[HISS] K2NiPbO4 in P2/m, spins alternating (010) planes: net magnetization = 0.00 μB/atom
[PET-MAD-S 1.6 (machine-learned potential)] ordered Cd0.125Hg0.375Mg0.5S0.25Se0.75 in Cm, under uniaxial strain of +2% in the [010] direction, other dimensions fixed: elastic strain energy = 2.344 meV atom⁻¹, uniaxial tensile stress (negative in compression) = 1.383 GPa
[PBEsol] FeMn2Pt9 in P-3m1: theoretical band gap = 0.00 eV
[r2SCAN] Co3CuW2 in R-3m, at the lattice parameters of Nb2Co3Cu: transverse elastic wave velocity in the polycrystal = 2.309 km s⁻¹, ΘD (elastic) = 331.9 K
[PBEsol] PbPd6SnZn4 in C2/m, at the lattice parameters of Mg4Pd6SnPb: theoretical band gap = 0.00 eV
[HSE06] MoB4 in Immm: bulk modulus = 300 GPa
[SCAN] Mo3Ru2Cu3 in R32 (remark: doubtful: it includes the strain energy of another functional's geometry): E_form = 0.25 eV per atom
[PBEsol+DMFT] MnIr3Al2 in P-3m1, at 20 GPa: theoretical band gap = 0.00 eV
[PBEsol] Ni2Ti in Immm: E_form = -0.42 eV per atom
[PET-OMAD-S (machine-learned potential)] rock-salt GaN in Fm-3m: volume per atom = 9.4 Å³ per atom [measured: GaN (P63mc): volume 11.52 Å³/atom (diffraction)]
[EAM (force field)] γ-AlTi in P4/mmm, under uniaxial strain of -1% in the [001] direction: elastic strain energy = 0.663 meV atom⁻¹, uniaxial tensile stress (negative in compression) = -1.239 GPa
[PET-OMAD-S (machine-learned potential)] Hf5WZn2 in I4/mmm: volume per atom = 18.7 Å³ per atom
[LDA] W2MoTe6 in C2/m: DOS within ~0.2 eV of EF = 0.435 states/eV per atom
[r2SCAN-L] ordered Cd2PdGa0.5Al0.5 in P-6m2, (0001)-plane biaxial strain: +1.2% (remark: doubtful): elastic strain energy = 2.662 meV atom⁻¹
[HSE06] La4GeZrO10 in Amm2, on the lattice of La4HfZrO10: theoretical band gap = 4.44 eV
[BEEF-vdW] AgCoCu3 in R3m, (0001)-plane biaxial strain: -2%: volume per atom = 13.1 Å³ per atom
[HSE12s] As2BeCs4 in R-3m: theoretical lowest direct bandgap = 1.705 eV
[HSE06+D3(BJ)] C29H23OP in Cc, pressure: 2 GPa (remark: doubtful: the cell isn't fully relaxed): theoretical lowest direct bandgap = 4.468 eV
[optB88-vdW] NiAg in Pmma, spins ferromagnetic: net magnetization = 0.12 μB/atom
[PET-OMat-S (machine-learned potential)] HfMo3N2 in P4mm: volume per atom = 12.6 Å³ per atom
[SevenNet-l3i5 (machine-learned potential)] ScGaO3 in R-3c: lowest zone-centre optic mode frequency (negative when imaginary) = -243.3 cm^-1
[PBEsol] Ga4AlAsP4 in Imm2, +4.5% shear strain between [100] and [010]: hole effective mass (harmonic mean over directions) = 0.210 m_e, elastic strain energy = 4.530 meV atom⁻¹, shear stress = 1.558 GPa
[r2SCAN] In2AlP2As in P3m1, -0.8% biaxial strain in the (0001) plane: hole effective mass (harmonic mean over directions) = 0.218 m_e, elastic strain energy = 1.534 meV atom⁻¹, ⟨σ∥⟩ (tension positive) = -1.235 GPa
[GLLB-SC] Ge6SSe4Te in Cm, at 1.5 GPa: theoretical band gap = 0.43 eV
[r2SCAN0] CsInS2 in R-3m, at the lattice parameters of CsScS2: theoretical band gap = 4.06 eV
[PBEsol] Mg4O7Zn3 in R-3m, pressure: 8 GPa: electron effective mass = 0.34 m_e
[r2SCAN] tetragonal O3SrTi, (110)-plane biaxial strain: +0.75%: elastic strain energy = 1.398 meV atom⁻¹, ⟨σ∥⟩ (tension positive) = 2.800 GPa
[AM05] La3Li3Pd2PtSi3 in Imm2, at the lattice parameters of Li3Sc3Pd2PtSi3 (remark: doubtful): electron effective mass = 0.61 m_e
[LDA] NaCl-type SSr: hole effective mass (harmonic mean over directions) = 0.500 m_e
[r2SCAN] Al4CuSb4Te in Cm: DOS within ~0.2 eV of EF = 0.302 states/eV per atom
[PBEsol] InNiSe8Ti4 in F-43m, at the lattice parameters of InCr4NiSe8: mean nearest-neighbor separation = 2.406 Å, average of the 6 shortest interatomic distances from the Ti site = 2.559 Å
[r2SCAN] NbNi5 in C2/m: volume per atom = 11.5 Å³ per atom